{"formula": "monoclinic Na4InGa3Bi2Sb14", "sg": "Pm", "xc": "hybrid DFT (HSE06)", "calculated band gap Eg [eV]": 0.61}
{"formula": "rhombohedral ScSbTe3", "sg": "R3m", "xc": "vdW-DF-cx", "ρ_calc [g/cm³]": 6.04, "energy relative to competing phases [meV per atom]": 15}
{"formula": "V2Mn5Co2Ga3", "sg": "Immm", "case": "(010) surface", "xc": "DFT (r2SCAN)", "surface formation energy [J m-2]": 1.88}
{"formula": "orthorhombic ZrSn3O8", "sg": "Pmn2_1", "xc": "DD-r2SCANH with spin-orbit coupling", "calculated band gap Eg [eV]": 4.21}
{"formula": "NaReO4", "sg": "I41/a", "xc": "r2SCANh", "calculated band gap Eg [eV]": 4.98}
{"formula": "monoclinic YTiRuO6", "sg": "P2_1/m", "xc": "DFT (r2SCAN)", "ρ_calc [g/cm³]": 4.88, "energy relative to competing phases [meV per atom]": 36, "E_coh [eV per atom]": 6.18}
{"formula": "hexagonal Na2MgSn", "sg": "P6_3/mmc", "case": "temperature: 600, bands: hse06, carriers: holes, doping: 19", "xc": "perturbation theory (r2SCAN)", "ε∞ (AMSET input)": 14.9}
{"formula": "trigonal TlIn5P6", "sg": "P31m", "xc": "r2SCAN+rVV10", "formation energy [eV per atom]": -0.26}
{"formula": "cubic ZrAuIn", "sg": "F-43m", "xc": "DFT (r2SCAN)", "compression modulus [GPa]": 119}
{"formula": "tetragonal chalcocite (copper(I) sulfide)", "xc": "hybrid DFT (HSE06)", "calculated min. direct gap [eV]": 1.89, "lab value": "Cu2S (monoclinic low chalcocite, P21/c): smallest direct gap = 1.28 eV (nanostructure, film, UV-visible reflectance)"}
{"formula": "tetragonal BeSnSb2", "sg": "P-4m2", "xc": "r2SCAN+rVV10", "volume [Å³ per atom]": 28.0}
{"formula": "tetragonal ordered Ba0.5Ca0.5Tl3(001) surface", "sg": "P4/mmm", "xc": "DFT (r2SCAN)", "surface formation energy [J m-2]": 0.44}